First-principles data

formula & symmetry & system & experimental value & theory & remark & result \\
\hline
La$_2$CoPtGe$_4$ & Amm2 & (010)-oriented surface, 4.3 Å thick film & - & PBEsol+DMFT & - & max. long-lived d moment (PM state) 0.193 μ_B; largest equal-time local magnetic moment of any d shell 1.467 μ_B; m*/m$_{band}$ 1.101 \\
Ba$_2$FeNbO$_6$ & P4/mmm & - & - & GGA-PBEsol & not the ground state & average DOS within approximately ±0.4 eV of the Fermi level 0.233 states/eV per atom; DOS spin polarization near E$_F$ -35.42 %; largest local spin magnetic moment μ$_{spin}$ 3.202 μ_B \\
ZrS$_3$ & P2$_1$/m & - & formation enthalpy -619.8 kJ/mol (powder, assessed value from Chemical Thermodynamics of Zirconium) & LAK & doubtful: it includes the strain energy of another functional's geometry & E$_{form}$ -1.44 eV atom⁻¹ \\
V$_2$Au & C2/m & (001)-oriented surface, 5.9 Å thick film & - & GGA-PBEsol & - & surface energy σ 1.79 J/m^2 \\